{"compound": "monoclinic Ge2Pb7C3", "space_group": "Cm", "method": "r²SCAN+rVV10", "density of states within about 0.4 eV of the Fermi level [states/eV per atom]": 0.337}
{"compound": "rutile TiO2", "space_group": "P42/mnm", "experiment": "formation enthalpy = -945 kJ/mol (rutile, 298.15 K)", "method": "r2SCAN meta-GGA", "formation energy [eV per atom]": -3.3}
{"compound": "Ni2Ag3Cu2", "space_group": "C2/m", "method": "EAM (force field)", "bulk modulus [GPa]": 114}
{"compound": "trigonal Ag2TiN2", "space_group": "P-3m1", "method": "DFT-LDA", "volume [Å³ per atom]": 12}
{"compound": "Pt3Al", "space_group": "I4/mcm", "experiment": "Pt3Al (P4/mbm): formation enthalpy = -280 kJ/mol (quoted from the de Boer 1988 and Pretorius 1991 compilations)", "method": "DFT-LDA", "remark": "doubtful: it includes the strain energy of another functional's geometry", "formation energy [eV per atom]": -0.7}
{"compound": "rhombohedral Cd2Zn2S3Se", "space_group": "R3m", "method": "DFT (PBEsol)", "formation energy [eV per atom]": -0.7}
{"compound": "Bi8Te3", "space_group": "R-3m", "system": "at 4 GPa", "method": "PET-OMAD-S (machine-learned potential)", "volume [Å³ per atom]": 31}
{"compound": "rhombohedral CsTcF6", "space_group": "R-3m", "method": "r2SCAN meta-GGA", "formation energy [eV per atom]": -2.5}
{"compound": "hexagonal Lu3RuGa2Zn3", "space_group": "P-62m", "system": "on the lattice of Sc3RuGa2Zn3", "method": "PET-OMat-S (machine-learned potential)", "bulk modulus [GPa]": 111}
{"compound": "monoclinic Sr3Ca3Si10", "space_group": "C2", "method": "HSE12s", "density of states within about 0.4 eV of the Fermi level [states/eV per atom]": 0.317}
{"compound": "hexagonal Ta6AlGaP", "space_group": "P-6", "system": "on the lattice of Zr6AlGaP", "method": "MS0", "density of states within about 0.2 eV of the Fermi level [states/eV per atom]": 0.647}
{"compound": "tetragonal NbRu2Ag", "space_group": "P4/mmm", "method": "PET-OMat-S (machine-learned potential)", "formation energy [eV per atom]": 0.1}
{"compound": "tetragonal strontium titanate (SrTiO3)", "space_group": "P4mm", "experiment": "SrTiO3 (Pm-3m): volume = 11.91 Å³/atom (diffraction)", "method": "rigid-ion Morse (force field)", "remark": "doubtful", "volume [Å³ per atom]": 12}
{"compound": "orthorhombic Ge3Sn2SeTe4", "space_group": "Imm2", "system": "+1% biaxial strain in the (001) plane", "method": "DFT (PBEsol)", "volume [Å³ per atom]": 28}
{"compound": "tetragonal Ca2MgAuN", "space_group": "P4/mmm", "system": "on the lattice of Ca2MgZnN", "method": "r2SCAN meta-GGA", "elastic constant C33 [GPa]": 126.3, "elastic constant C44 [GPa]": 30.64, "Poisson's ratio (Hill average)": 0.263, "longitudinal speed of sound in a polycrystal [km/s]": 4.497, "transverse speed of sound in a polycrystal [km/s]": 2.549, "elastic Debye temperature [K]": 308.8}
{"compound": "trigonal W2TiS2Se4", "space_group": "P3m1", "system": "-1.2% uniaxial strain along [11-20]", "method": "r²SCAN+D3(BJ)", "volume [Å³ per atom]": 20}
{"compound": "NiZrO3", "space_group": "R-3", "method": "PBEsol+SOC", "largest spin moment on one atom [μB]": 1.548, "largest orbital moment on one atom, in size [μB]": 0.158}
{"compound": "tetragonal La3RhS2", "space_group": "I4/mmm", "method": "AM05", "remark": "doubtful: it includes the strain energy of another functional's geometry", "formation energy [eV per atom]": -1.5}
{"compound": "orthorhombic TlNbF8", "space_group": "Amm2", "system": "on the lattice of ScNbF8", "method": "DFT (PBEsol)", "static dielectric constant": 13}
{"compound": "monoclinic C5H10F6N2O4S2", "space_group": "P2_1/c", "method": "HSE06+D3(BJ)", "computed smallest direct gap [eV]": 7.615}
{"compound": "Ba4Au2SbP", "space_group": "P2/m", "method": "PET-OMat-S+D3(BJ) (machine-learned potential)", "bulk modulus [GPa]": 24}
{"compound": "Ba3Sr2CaPd3Ag3", "space_group": "C2", "system": "-2% biaxial strain in the (100) plane", "method": "rev-vdW-DF2", "density of states within about 0.4 eV of the Fermi level [states/eV per atom]": 0.509}
{"compound": "Ti3ZnIn2", "space_group": "P4/mmm", "method": "PET-MAD-S 1.6 (machine-learned potential)", "volume [Å³ per atom]": 18}
{"compound": "rhombohedral In7P2AsSb4", "space_group": "R3m", "method": "PET-OMAD-S (machine-learned potential)", "bulk modulus [GPa]": 47}
{"compound": "triclinic C2H7ClN4O4Te", "space_group": "P-1", "method": "MACE-MPA-0+D3(BJ) (machine-learned potential)", "volume [Å³ per atom]": 12}
{"compound": "orthorhombic CoFe7B4", "space_group": "Amm2", "method": "DFT (PBEsol)", "density of states within about 0.4 eV of the Fermi level [states/eV per atom]": 0.871, "spin polarisation near the Fermi level [%]": -9.78, "largest spin moment on one atom [μB]": 1.839}
{"compound": "monoclinic C4H10Cl2N6O4Zn", "space_group": "P2_1/c", "system": "at 8 GPa", "method": "HSE06 hybrid DFT", "computed smallest direct gap [eV]": 6.134}
{"compound": "orthorhombic Co4SiGe", "space_group": "Pmc2_1", "method": "DFT (PBEsol)", "density of states within about 0.4 eV of the Fermi level [states/eV per atom]": 1.071, "spin polarisation near the Fermi level [%]": -8.25, "largest spin moment on one atom [μB]": 0.391}
{"compound": "orthorhombic CaVO3", "method": "r²SCAN+rVV10", "volume [Å³ per atom]": 10}
{"compound": "tetragonal Ti3Mo4", "space_group": "I4/mmm", "system": "+0.8% biaxial strain in the (001) plane", "method": "PET-MAD-S 1.6 (machine-learned potential)", "volume [Å³ per atom]": 16}
{"compound": "monoclinic C4H3BrN2", "space_group": "P2_1/c", "method": "HSE06+D3(BJ)", "computed band gap [eV]": 4.5}
{"compound": "tetragonal Mn6ZnSnN2", "space_group": "P4/mmm", "method": "DFT (PBEsol)", "formation energy [eV per atom]": -0.3}